First-principles data

## neodymium vanadium oxide (NdVO₃) [Pm3̄m], at 1.5 gigapascals
PBEsol results
cell volume per atom: 10.9 Å3/atom
observed: NdVO3 (Pm-3m) at ambient pressure: volume 11.77 Å³/atom (diffraction)

## CuPt-ordered Ga₂PAs, +1.5% strain applied along the [0001] axis
GFN1-xTB (tight binding) results
cell volume per atom: 23.4 Å3/atom

## barium niobium oxide (BaNb₂O₆) [P4/mmm]
MACE-MPA-0 (machine-learned potential) results
remark: without LO-TO splitting
highest-frequency Γ mode without LO–TO splitting: 821 cm-1

## intermetallic Sc₄RuZnGa₂ [R3̄m], -2.25% strain applied along the [0001] axis
PBEsol results
density of states within about 0.2 eV of the Fermi energy: 0.479 states/eV per atom
energy difference ΔE with respect to the unstrained lattice: 5.992 meV/atom
tension-positive uniaxial stress: -4.887 GPa